{"formula": "ReSnS2Se2", "sg": "P-3m1", "xc": "LDA", "net moment [μB/atom]": 0.10}
{"formula": "Ni2Ba3O6", "sg": "I4/mmm", "xc": "PBEsol", "density of states within about 0.4 eV of the Fermi level [states/eV per atom]": 0.630, "spin polarisation near the Fermi level [%]": -0.84, "largest spin moment on one atom [μB]": 0.554}
{"formula": "Ni2MnSb", "sg": "Pm-3m", "case": "-1.2% biaxial strain in the (001) plane", "xc": "PBEsol", "volume [Å³/atom]": 13.7, "measured": "unstrained Ni2MnSb (Fm-3m): volume = 13.50 Å³/atom (diffraction)"}
{"formula": "SnBrI", "sg": "Pnma", "xc": "r²SCAN+rVV10", "lattice constant a [Å]": 8.861, "lattice constant b [Å]": 4.368, "lattice constant c [Å]": 10.61, "density [g/cm³]": 5.264, "mean distance to the nearest neighbour [Å]": 2.868, "shortest distance from I to its first shell of neighbours [Å]": 3.071}
{"formula": "CdAgSbS4", "sg": "P1", "xc": "PBEsol", "energy relative to the I-4 order [meV/atom]": 70.52}
{"formula": "C6H6N4O2", "sg": "P-1", "case": "(100) biaxial strain, ε = +2%", "xc": "SCAN+rVV10", "theoretical band gap [eV]": 2.66}
{"formula": "VBiSe4", "sg": "Pnna", "xc": "SevenNet-l3i5 (machine-learned potential)", "volume [Å³/atom]": 25.2}
{"formula": "C8H6Se2", "sg": "P21/c", "case": "under 1 GPa", "xc": "r²SCAN+D3(BJ)", "remark": "doubtful: two programs disagree under rVV10", "mean electron mass [m_e]": 1.97}
{"formula": "Ni4Pt", "sg": "I4/m", "case": "(001) biaxial strain, ε = +1.6%", "xc": "v2-sregTM", "density of states within about 0.2 eV of the Fermi level [states/eV per atom]": 1.302, "spin polarisation near the Fermi level [%]": -72.99, "largest spin moment on one atom [μB]": 0.711}
{"formula": "Pt7In3", "sg": "C2/m", "case": "+0.8% uniaxial strain along [010]", "xc": "AM05", "density of states within about 0.2 eV of the Fermi level [states/eV per atom]": 0.557}
{"formula": "GeSi7C2", "sg": "Cm", "xc": "LDA", "remark": "doubtful: it includes the strain energy of another functional's geometry", "energy of formation [eV/atom]": 0.24}
{"formula": "PbNi9Fe2", "sg": "P4/mmm", "xc": "PBEsol", "energy of formation [eV/atom]": 0.01}
{"formula": "Pt3TiS3Te4Se", "sg": "Cm", "case": "(100) biaxial strain, ε = +0.8%", "xc": "r²SCAN+D3(BJ)", "lattice constant a [Å]": 23.34, "lattice constant b [Å]": 3.774, "lattice constant c [Å]": 6.371, "density [g/cm³]": 7.929, "mean distance to the nearest neighbour [Å]": 2.502, "shortest distance from S to its first shell of neighbours [Å]": 2.362}
{"formula": "ZnHg3STe3", "sg": "Pmm2", "xc": "PBEsol", "volume [Å³/atom]": 30.2}
{"formula": "HgPbBaO2Br2", "sg": "Cm", "xc": "MACE-MPA-0+D3(BJ) (machine-learned potential)", "remark": "without LO-TO splitting", "top optical phonon [cm-1]": 521}
{"formula": "La3YIn4", "sg": "P4/mmm", "xc": "r2SCAN", "energy of formation [eV/atom]": -0.65}
{"formula": "TeO2", "sg": "C2/c", "xc": "HSE06+D3", "volume [Å³/atom]": 16.0, "measured": "TeO2 (P41212): volume = 14.70 Å³/atom (diffraction)"}
{"formula": "SrHfO3", "sg": "Cmcm", "case": "+2% uniaxial strain along [100]", "xc": "HSE06", "theoretical band gap [eV]": 4.95, "measured": "unstrained SrHfO3 (cubic perovskite, Pm-3m): band gap = 6.1 eV"}
{"formula": "Cu3Au-type Ir3Sc", "case": "under 2 GPa", "xc": "HISS+SOC", "density of states within about 0.2 eV of the Fermi level [states/eV per atom]": 0.738, "mean Fermi velocity [10⁵ m/s]": 4.299, "shear modulus (Hill average) [GPa]": 149.2, "Young's modulus (Hill average) [GPa]": 382.0, "elastic constant C11 [GPa]": 413.3, "elastic constant C12 [GPa]": 228.4}
{"formula": "NaKCsP", "sg": "P-3m1", "xc": "PBEsol", "elastic constant C33 [GPa]": 6.49, "elastic constant C44 [GPa]": 9.79, "Poisson's ratio (Hill average)": 0.214, "longitudinal speed of sound in a polycrystal [km/s]": 2.681, "transverse speed of sound in a polycrystal [km/s]": 1.618, "elastic Debye temperature [K]": 164.6}
{"formula": "CoNiRhRu", "sg": "Cmm2", "xc": "r²SCAN-L", "theoretical band gap [eV]": 0.00}
{"formula": "HgMgCd4Se4Te2", "sg": "Pmm2", "case": "under 6 GPa", "xc": "PET-OMat-S (machine-learned potential)", "volume [Å³/atom]": 28.3}
{"formula": "C5H10N10O2", "sg": "P-1", "case": "under 0.5 GPa", "xc": "rVV10", "remark": "doubtful: the cell isn't fully relaxed", "mean electron mass [m_e]": 5.82}
{"formula": "ilmenite CdSnO3", "sg": "R-3", "case": "+1% uniaxial strain along [11-20]", "xc": "HSE06", "volume [Å³/atom]": 13.0}
{"formula": "AlV2", "sg": "I4/mmm", "xc": "PET-OMat-S (machine-learned potential)", "shear modulus (Hill average) [GPa]": 72.07, "Young's modulus (Hill average) [GPa]": 186.3, "elastic constant C11 [GPa]": 223.7, "elastic constant C12 [GPa]": 157.5, "elastic constant C13 [GPa]": 97.88, "elastic constant C33 [GPa]": 206.1}
{"formula": "B-Ta2O5", "xc": "r²SCAN0", "theoretical band gap [eV]": 5.74, "measured": "Ta2O5 (phase not stated): band gap = 4.0 eV (n-type)"}
{"formula": "Ga2Se3", "sg": "P61", "xc": "r2SCAN", "volume [Å³/atom]": 25.3, "measured": "Ga2Se3 (Cc): volume = 24.56 Å³/atom (diffraction)"}
{"formula": "Y3Ni3Sn", "sg": "Cmcm", "xc": "PBEsol", "elastic Debye temperature [K]": 257.7}
{"formula": "CrGaF6", "sg": "R-3", "xc": "RS-DDH", "net moment [μB/atom]": 0.38}
{"formula": "AgNi2IO6", "sg": "R3", "case": "+2% biaxial strain in the (0001) plane", "xc": "vdW-DF-cx", "remark": "not the ground state", "theoretical band gap [eV]": 0.34}
{"formula": "Al2CuAgS4", "sg": "I-42m", "xc": "HSE06", "volume [Å³/atom]": 19.9}
{"formula": "VNiO4", "sg": "P2/c", "case": "uniaxial strain ∥ [010]: -2.25%, transverse dimensions constant", "xc": "PBEsol", "net moment [μB/atom]": 0.15}